Nd6Mg23C (Fm-3m): theory against experiment

Volume. Calculations give 24.79 Å³/atom with r²SCAN. Experiment gives 25.16 Å³/atom (298 K, diffraction).